Calculated properties

Stillinger-Weber (force field) gives CdHg4STe4 (Imm2) a bulk modulus K of 46 GPa. MACE-MPA-0 (machine-learned potential) predicts that Al4HfZrC5 (R3m) has a bulk modulus K of 194 GPa. DFT (PBE) gives tetragonal SrPdO2 (P4/mmm, no. 123) (using the BaPdO2 cell parameters) a bulk modulus K of 63 GPa. PET-MAD-S 1.6+D3(BJ) (machine-learned potential) gives trigonal Ga4TeSe2S (P3m1, no. 156) a bulk modulus K of 35 GPa. DFT (PBEsol) predicts that cubic BaTiO3 (Pm-3m) (at 4 GPa, started as Pm-3m) has a bulk modulus K of 198 GPa. Experiment gives BaTiO3 (cubic perovskite, Pm-3m) at ambient pressure a bulk modulus of 200 GPa. PET-OMat-S (machine-learned potential) predicts that trigonal CoRhAsBi (P3m1, no. 156) has a bulk modulus K of 122 GPa. PET-OMat-S (machine-learned potential) predicts that Hf4NbN5 (Immm) has a bulk modulus K of 261 GPa. PET-MAD-S 1.6+D3(BJ) (machine-learned potential) gives orthorhombic In2GaAlAs4 (Pmm2, no. 25) a bulk modulus K of 63 GPa. SevenNet-0 (machine-learned potential) gives trigonal HgZnSe2 (P3m1, no. 156) a bulk modulus K of 48 GPa. DFT (PBEsol) gives trigonal CdHgZnSe3 (P3m1, no. 156) a bulk modulus K of 55 GPa. PET-OMat-S (machine-learned potential) gives Al4TeSeS2 (Pm) a bulk modulus K of 33 GPa. rev-vdW-DF2 predicts that Li2AgAl (F-43m) has a bulk modulus K of 50 GPa. MACE-MPA-0+D3(BJ) (machine-learned potential) predicts that ZnSnO3 (C2/m) has a bulk modulus K of 128 GPa. WC gives cubic SnO (Fm-3m, no. 225) a bulk modulus K of 112 GPa. Experiment gives SnO (P4/nmm) a bulk modulus of 35 GPa (powder, energy-dispersive X-ray diffraction under pressure). PET-OMAD-S (machine-learned potential) gives Y2ScInN4 (R3m) a bulk modulus K of 174 GPa. MEAM (force field) predicts that hcp Ni (P63/mmc, no. 194) has a bulk modulus K of 186 GPa. Experiment gives Ni (phase not stated) a bulk modulus of 184.9 GPa (single crystal, 220 K, cubic, derived from single-crystal elastic constants). SevenNet-l3i5 (machine-learned potential) gives rhombohedral CuBiO3 (R-3c, no. 167) a bulk modulus K of 92 GPa. PET-OMat-S (machine-learned potential) predicts that orthorhombic TiTaGeSi3 (C222, no. 21) has a bulk modulus K of 154 GPa. EAM (force field) gives tetragonal CoNiCu (I4mm, no. 107) a bulk modulus K of 157 GPa. DFT (PBE) predicts that rhombohedral InBSb2 (R3m, no. 160) has a bulk modulus K of 50 GPa. PET-MAD-S 1.6 (machine-learned potential) predicts that tetragonal TiWRu2 (P4/mmm, no. 123) has a bulk modulus K of 214 GPa. MACE-MPA-0 (machine-learned potential) predicts that NaAuClBr (R3m) has a bulk modulus K of 23 GPa. PET-OMat-S (machine-learned potential) predicts that trigonal MgZn2SSe2 (P-3m1, no. 164) has a bulk modulus K of 64 GPa. DFT (PBEsol) predicts that trigonal GaAl2As2Bi (P3m1, no. 156) has a bulk modulus K of 58 GPa. DFT (LDA) gives GaSb (F-43m) (on the lattice of InSb) a bulk modulus K of 20 GPa. In the lab, unstrained GaSb (zincblende, F-43m) shows a bulk modulus of 56.3 GPa. PET-OMAD-S (machine-learned potential) predicts that rhombohedral MgHfP2 (R-3m, no. 166) has a bulk modulus K of 91 GPa. PET-OMAD-S (machine-learned potential) predicts that Cd2Zn3S4Se (R3m) has a bulk modulus K of 65 GPa. DFT (PBEsol) predicts that hexagonal WN (P63mc, no. 186) has a bulk modulus K of 322 GPa. Experimentally, WN (P-6m2) has a bulk modulus of 383 GPa. PET-MAD-S 1.6 (machine-learned potential) predicts that orthorhombic WMo2Si6 (C222, no. 21) has a bulk modulus K of 187 GPa. PET-OMAD-S (machine-learned potential) gives trigonal HfMoCN (P3m1, no. 156) a bulk modulus K of 276 GPa. PET-OMAD-S+D3(BJ) (machine-learned potential) predicts that monoclinic TaNb3P4 (Cc, no. 9) (Cc ordering, 50% unlike pairs) has a bulk modulus K of 199 GPa. DFT (r2SCAN) gives tetragonal Ga2AlP3 (I-4m2, no. 119) a bulk modulus K of 89 GPa.